| formula | symmetry | case | experiment | theory | result |
|---|---|---|---|---|---|
| SiGe | P3m1 | - | Si0.5Ge0.5 (alloy, amorphous): optical gap 1.45 eV (film, hydrogenated a-Si,Ge:H, about 50 at.% Ge, glow discharge, Tauc plot) | HSE06 | theoretical Eg 1.12 eV |
| zincblende AlSb | - | +1.5% biaxial strain in the (001) plane | unstrained AlSb (F-43m): electron mobility 200 cm²/(V s) (295 K, Hall mobility), hole mobility 0.042 m²/(V s) (300 K, pure) | PBEsol on HSE06 bands + spin-orbit coupling | electron mobility averaged over all directions at 300 K 567.8 cm²/(V s); average electron mobility in the strained plane at 300 K 755.0 cm²/(V s); out-of-plane electron mobility at 300 K under in-plane strain 193.5 cm²/(V s); isotropically averaged hole mobility (T = 300 K) 896.5 cm²/(V s); mean in-plane hole mobility at 300 K (plane of strain) 736.6 cm²/(V s); 300 K hole mobility in the direction normal to the strained plane 1216 cm²/(V s) |
| wurtzite BeSe | - | - | BeSe (zincblende, F-43m): smallest direct gap 5.5 eV (direct gap at zone centre) | r²SCAN | theoretical lowest direct bandgap 4.593 eV |
| Li | Im-3m | -1.6% biaxial strain in the (001) plane | - | WC | basal-plane ρλ 9.409 10⁻¹⁶ Ω m²; product of resistivity and electron mean free path along the c direction 9.452 10⁻¹⁶ Ω m² |
| normal spinel Al2MgO4 | - | -3% biaxial strain in the (001) plane | - | TPSS | me* 0.37 m₀ |
| zincblende SeZn | - | +0.75% biaxial strain in the (001) plane | unstrained SeZn (zincblende, F-43m): hole mass 0.6 m_e | mBJ | harmonic mean of the directional hole effective masses 0.397 m₀ |
| B2 PdCu | Pm-3m | - | - | r²SCAN | total EPC strength λ 0.096; electron MFP at 300 K 34.92 nm |
| dolomite CaMgC2O6 | R-3 | - | shear modulus 45.72 GPa (trigonal, 298 K, Hill average of single-crystal stiffnesses, ultrasonic pulse), Young's modulus 116.6 GPa (dolomite), C11 206 GPa (Brillouin scattering), C12 68.5 GPa (Brillouin scattering), C13 57.4 GPa (ultrasonic) | PBEsol | G_Hill 45.88 GPa; Hill Young's modulus EH 118.8 GPa; c11 205.9 GPa; c12 71.40 GPa; c13 61.73 GPa |
| rosiaite (O6PbSb2) | - | - | optical gap 3.54 eV (taking the edge as indirect, at an unstated temperature, by diffuse reflectance, on a powder) | PBE0@PBE | theoretical Eg 3.83 eV |
| BeHg3S4 | P-43m | - | - | PBEsol | volume 22.1 A^3/atom |
| PbTe | Fm-3m | on the lattice of BaTe | unstrained PbTe (rock salt, Fm-3m): shear modulus 21.1 GPa (ultrasonic sound velocity), Young's modulus 54.1 GPa (ultrasonic sound velocity) | rev-vdW-DF2 | G_Hill 14.82 GPa; Hill Young's modulus EH 33.03 GPa; c11 39.75 GPa; c12 1.52 GPa; c44 12.50 GPa |
| fcc Ir | - | +3.6% shear strain between [001] and [110] | unstrained Ir (fcc, Fm-3m): band gap 0 eV (a metal, no gap) | WC | theoretical Eg 0.00 eV |
| B1 CZr | - | - | volume 12.98 Å³/atom (298 K, diffraction) | PET-MAD-S 1.6 (machine-learned potential) | volume 13.2 A^3/atom |
| CaSn | Cmcm | - | - | BLYP | D(E) averaged from about 0.2 eV below to about 0.2 eV above EF 0.473 states/eV per atom |
| fcc La | - | - | volume 37.13 Å³/atom (diffraction) | PBEsol | volume 34.1 A^3/atom |
| hexagonal graphite (C) | - | +0.5% biaxial strain in the (0001) plane | unstrained C (graphite, P63/mmc): C44 4.5 GPa, Poisson's ratio 0.31 (polycrystal, 298 K, isotropic graphite, extrapolated to zero porosity) | rev-vdW-DF2 | c44 8.61 GPa; strain energy 1.393 meV/atom; average in-plane stress (tensile positive) 6.107 GPa; Voigt-Reuss-Hill Poisson ratio ν_VRH 0.190 |
| AgAl | R-3m, No. 166 | - | - | CHGNet 0.3.0 (machine-learned potential) | volume 16.9 A^3/atom |
| In2NSb | P-4m2, No. 115 | - | - | PET-OMAD-S (machine-learned potential) | volume 23.6 A^3/atom |
| cubic CdS | F-43m, No. 216 | - | volume 24.81 Å³/atom (diffraction) | r²SCAN | volume 25.3 A^3/atom |
| wurtzite MgS | - | - | - | PBEsol | me* 0.26 m₀ |
| CuAu-ordered In0.5Ga0.5P | - | -1.5% biaxial strain in the (001) plane | - | PBEsol | polycrystalline transverse sound velocity 2.965 km s⁻¹; ΘD (elastic) 350.1 K |
| CsTe2Y | R-3m, No. 166 | - | - | PET-OMAD-S (machine-learned potential) | formation energy per atom -1.41 eV/atom |
| C2NbW | Pmm2, No. 25 | - | - | PBEsol | D(E) averaged from about 0.2 eV below to about 0.2 eV above EF 0.607 states/eV per atom; average Fermi velocity 3.663 10⁵ m/s; direction-averaged ωp 5.031 eV; orientation-averaged ρλ product 8.596 10⁻¹⁶ Ω m² |
| Al2RhRu | P4/mmm, No. 123 | 2 + 2 superlattice | - | PBE | volume 13.5 A^3/atom |
| BaSb2Sn2 | P-3m1, No. 164 | - | - | PET-MAD-S 1.6 (machine-learned potential) | formation energy per atom -0.43 eV/atom |
| AuHf2 | I4/mmm, No. 139 | +2.4% biaxial strain in the (001) plane | - | PBEsol | D(E) averaged from about 0.2 eV below to about 0.2 eV above EF 0.431 states/eV per atom; average Fermi velocity 4.173 10⁵ m/s; direction-averaged ωp 3.527 eV; in-plane Drude plasma frequency 3.677 eV; unscreened plasma frequency along c 3.207 eV; orientation-averaged ρλ product 20.37 10⁻¹⁶ Ω m² |
| AlB2-type B2Y | - | - | - | PBEsol | D(E) averaged from about 0.2 eV below to about 0.2 eV above EF 0.330 states/eV per atom; average Fermi velocity 6.010 10⁵ m/s; G_Hill 160.8 GPa; Hill Young's modulus EH 368.2 GPa; c11 381.6 GPa; c12 47.54 GPa |
| hcp Ag | P63/mmc, No. 194 | - | - | EAM (force field) | min. optical phonon freq. at Γ (imag. as negative) 78.33 cm-1 |
| AgPS4Zn | I-4, No. 82 | - | AgPS4Zn (orthorhombic, Pna21): density 3.829 g/cm³ (calculated from X-ray cell) | PBEsol | density 3.691 g/cm³; average nearest-neighbor distance 2.158 Å; lattice parameter a 5.672 Å; lattice constant c 9.298 Å; average distance from the Ag site to its 4 nearest neighbors 2.481 Å |
| rocksalt NTi | Fm-3m, No. 225 | +1% biaxial strain in the (110) plane | unstrained NTi (Fm-3m): volume 9.51 Å³/atom (diffraction) | PBE | volume 9.7 A^3/atom |
| TaWMo | I4mm | - | - | r²SCAN | basal-plane ρλ 9.265 10⁻¹⁶ Ω m²; product of resistivity and electron mean free path along the c direction 11.41 10⁻¹⁶ Ω m² |
| Al2As3In | I-4m2, No. 119 | on the lattice of InAl2Sb3 | - | PBEsol | average nearest-neighbor distance 2.697 Å; average distance from the As site to its 4 nearest neighbors 2.722 Å |